LDA gives a neutral niobium-on-tungsten antisite (Nb_W) in NbWAlC (P6̄m2) (32-atom simulation cell, with respect to the elemental phases) (remark: doubtful: it includes the strain energy of another functional's geometry) a formation energy of -1.25 eV.
PET-OMat-S (machine-learned potential) predicts that Sc₂Hf₂CuAg₃ (I4mm) has a shear modulus (VRH average) of 23.55 GPa, a VRH-averaged elastic modulus E of 65.08 GPa, a largest normal-mode wavenumber at the simulation cell's Brillouin-zone center of 218.5 cm^-1 and a mixing energy relative to ScHfCu₂ and ScHfAg₂ in the P4/mmm structure of 13.80 meV atom⁻¹.
GGA-PBE predicts that Ba₂SrPbO (P4/mmm) has a largest normal-mode wavenumber at the simulation cell's Brillouin-zone center of 190.1 cm^-1.
GGA-PBEsol predicts that HfZrC₂(112̄0) (R3̄m) (thickness t = 8.2 Å) has an E_vac − EF of 3.69 eV.
GGA-PBE gives the (110) surface of TiRuNiAl (P4mm) (6.4 Å film) (remark: doubtful: it includes the strain energy of another functional's geometry) a surface energy γ of 1.88 J/m^2.
LDA gives NbWS₂Se₂ (Cm) a DOS near EF (about ±0.2 eV) of 0.498 states/eV per atom.
GGA-PBE predicts that InGa₂Al₂PAs₄ (Cm) has an average distance d_avg from In to the 4 nearest atoms of 2.621 Å and an average distance d_avg from Ga to the 4 nearest atoms of 2.478 Å.
GGA-PBE predicts that the (10-10) surface of AuCuSn2 (P-3m1) (14.7 Å film) (remark: doubtful: it includes the strain energy of another functional's geometry) has a surface energy γ of 0.64 J/m^2.
GGA-PBE predicts that C-type Lu₂Si₂O₇(110) (thickness t = 5.3 Å) (remark: doubtful: it includes the strain energy of another functional's geometry) has a surface energy γ of 1.06 J/m^2.
r²SCAN+rVV10 gives the (11-20) surface of InAlPAs (R3m) (16.3 Å film) an ionization energy of 5.26 eV.
B3LYP predicts that an antimony-on-selenium substitution (Sb_Se) (site 1 of 2) in Cd₅S₃Se₂ (R3m) (x_Sb = 12.5%) (remark: doubtful) has a total magnetization of the cell of 1 Bohr magnetons and a largest local spin magnetic moment μ_spin of 0.284 Bohr magnetons.
WC predicts that B2 NiMn(110) (Pm3̄m) (thickness t = 4.1 Å) has a magnetic moment per atom of 2.25 μ_B/atom.
PBE+D3(BJ) predicts that a sheet of InTeI (P2₁/c) (2-layer) has a conduction-band effective mass of 1.61 mₑ.
GGA-PBE gives TiMoC(112̄0) (P3m1) (thickness t = 6.0 Å) a DOS near EF (about ±0.2 eV) of 0.864 states/eV per atom.
SevenNet-0 (machine-learned potential) gives θ-Fe₃C a volume per atom of 9.5 Å³/atom. As measured, it has a volume of 9.66 Å³/atom (20 K, diffraction).
r²SCAN gives the (10-10) surface of Cd3MgZn2O6 (P31m) (5.1 Å film) a theoretical bandgap of 1.73 eV.